Crystal, Symmetry, Case, Method, Remark, Result, experiment
KLi₂PS₄, No. 121, -, GGA-PBE, -, mean atomic volume 21.9 Å3/atom, -
anatase-type ZrO2, I41/amd, +3% uniaxial strain along [001], PET-OMat-S+D3(BJ) (machine-learned potential), -, mean atomic volume 14.5 Å3/atom, unstrained ZrO2 (P21/c): volume 11.88 Å³/atom (diffraction)
intermetallic FeCo₇, No. 35, -1% uniaxial strain along [010], GGA-PBE, -, mean atomic volume 10.9 Å3/atom, -
RbAlSiO4, P63, +1.5% uniaxial strain along [11-20], GLLB-SC, -, calculated lowest direct bandgap 8.479 eV, -
19H-silicon carbide, No. 156, -1.5% biaxial strain in the (0001) plane, r²SCAN, -, calculated lowest direct bandgap 3.527 eV, "unstrained SiC (3C, F-43m): smallest direct gap 5.8 eV (X5v-X1c critical point transition, assigned with band calculation, reflectivity)"
W3MoS8, Pm, -, PBE+D3(BJ), -, formation energy from the elements -0.80 eV per atom, -
Ti2NiSi6, I4/mmm, -, r²SCAN, -, mean atomic volume 15.1 Å3/atom, -
TaHfC₂ (tantalum hafnium carbide), No. 123, -, PET-OMat-S (machine-learned potential), -, formation energy from the elements -0.85 eV per atom, -
TiVP₂ (titanium vanadium phosphide), No. 44, "+2.4% biaxial strain in the (010) plane, other dimensions held", GGA-PBEsol, doubtful: the smearing may have much effect on the result, mean density of states in a window of roughly ±0.2 eV centred on EF 0.999 states/eV per atom; average Fermi velocity 1.711 10⁵ m/s; maximum spin magnetic moment on a single atom 0.000 Bohr magnetons, -
Heusler TiFe2Sn, Fm-3m, -0.5% biaxial strain in the (001) plane, CHGNet 0.3.0 (machine-learned potential), -, "E_strain 0.262 meV per atom; average in-plane normal stress (+ tensile, − compressive) -0.609 GPa", -
intermetallic AuCdSn₂, No. 164, -, GGA-PBEsol, -, formation energy from the elements -0.11 eV per atom, -
intermetallic CoCu, No. 65, -, SevenNet-0 (machine-learned potential), -, mean atomic volume 11.5 Å3/atom, -
Tl₂KVF₆ (thallium potassium vanadium fluoride), No. 225, -, r²SCAN, -, mean density of states in a window of roughly ±0.2 eV centred on EF 0.750 states/eV per atom; spin polarisation near the Fermi level 100 %; maximum spin magnetic moment on a single atom 1.831 Bohr magnetons, -
ScGaS3, P3m1, at 0.5 GPa, HSEsol, -, calculated lowest direct bandgap 2.304 eV, -
nickel dioxide, No. 227, -, DFT-LDA, -, formation energy from the elements -0.93 eV per atom, -
Ta6PtPd, P4/mmm, -, GGA-PBE, -, mean density of states in a window of roughly ±0.2 eV centred on EF 0.950 states/eV per atom, -